{"formula": "In5NAs4", "sg": "R3m", "xc": "DFT-r2SCAN", "density [g/cm³]": 5.720, "mean distance to the nearest neighbour [Å]": 2.498, "lattice constant a [Å]": 4.173, "lattice constant c [Å]": 51.27, "mean distance from the N site to its 4 nearest neighbours [Å]": 2.387}
{"formula": "CuGaOTe", "sg": "R3m", "case": "P = 2 GPa", "xc": "DFT (LDA)", "density [g/cm³]": 7.668, "mean distance to the nearest neighbour [Å]": 2.287, "mean distance from the Cu site to its 12 nearest neighbours [Å]": 2.819}
{"formula": "Cr2MoO9", "sg": "P4/mmm", "xc": "DFT-PBE", "density [g/cm³]": 3.775, "mean distance to the nearest neighbour [Å]": 1.830, "lattice constant a [Å]": 3.706, "lattice constant c [Å]": 11.02, "mean distance from the Cr site to its 6 nearest neighbours [Å]": 1.834}
{"formula": "InGaAlAs3", "sg": "Cm", "xc": "DFT-PBE", "density [g/cm³]": 4.734, "mean distance to the nearest neighbour [Å]": 2.513, "lattice constant a [Å]": 15.46, "lattice constant b [Å]": 4.148, "lattice constant c [Å]": 9.912, "β of the conventional cell [°]": 105.7}
{"formula": "In2GaP3", "sg": "P3m1", "xc": "DFT-PBE", "density [g/cm³]": 4.412, "mean distance to the nearest neighbour [Å]": 2.480, "lattice constant a [Å]": 4.110, "lattice constant c [Å]": 10.09, "mean distance from the P site to its 4 nearest neighbours [Å]": 2.520}
{"formula": "ordered AgCl0.5Br0.5", "sg": "Imma", "xc": "DFT-PBE", "density [g/cm³]": 5.848, "mean distance to the nearest neighbour [Å]": 2.846, "lattice constant a [Å]": 8.103, "lattice constant b [Å]": 11.47, "lattice constant c [Å]": 8.090}
{"formula": "Nb2Ru3Ag", "sg": "R-3m", "xc": "DFT-PBE", "density [g/cm³]": 10.24, "mean distance to the nearest neighbour [Å]": 2.716, "lattice constant a [Å]": 5.161, "lattice constant c [Å]": 12.59, "mean distance from the Ru site to its 12 nearest neighbours [Å]": 2.800}
{"formula": "ordered W0.5Mo0.5Te2", "sg": "P3m1", "xc": "rev-vdW-DF2", "density [g/cm³]": 8.608, "mean distance to the nearest neighbour [Å]": 2.734, "lattice constant a [Å]": 3.535, "lattice constant c [Å]": 56.33}
{"formula": "AsSb", "sg": "Cmc2_1", "xc": "rev-vdW-DF2", "density [g/cm³]": 6.122, "mean distance to the nearest neighbour [Å]": 2.703, "lattice constant a [Å]": 4.070, "lattice constant b [Å]": 11.64, "lattice constant c [Å]": 4.504, "mean distance from the Sb site to its 3 nearest neighbours [Å]": 2.724, "experiment": "AsSb (allemontite, R-3m): density 6 g/cm³"}
{"formula": "Ga4P3As", "sg": "Cm", "xc": "DFT-PBEsol", "density [g/cm³]": 4.477, "mean distance to the nearest neighbour [Å]": 2.363, "lattice constant a [Å]": 12.88, "lattice constant b [Å]": 3.884, "lattice constant c [Å]": 6.726, "β of the conventional cell [°]": 100.0}
{"formula": "MgBe2As2", "sg": "P-3m1", "xc": "DFT (LDA)", "density [g/cm³]": 4.162, "mean distance to the nearest neighbour [Å]": 2.363, "lattice constant a [Å]": 3.737, "lattice constant c [Å]": 6.341, "mean distance from the As site to its 4 nearest neighbours [Å]": 2.278, "experiment": "a = 3.781 Å (Guinier powder X-ray diffraction)"}
{"formula": "ZrHf5N6", "sg": "C2/m", "xc": "DFT-PBE", "density [g/cm³]": 12.59, "mean distance to the nearest neighbour [Å]": 2.257, "lattice constant a [Å]": 16.71, "lattice constant b [Å]": 3.211, "lattice constant c [Å]": 5.568, "β of the conventional cell [°]": 109.4}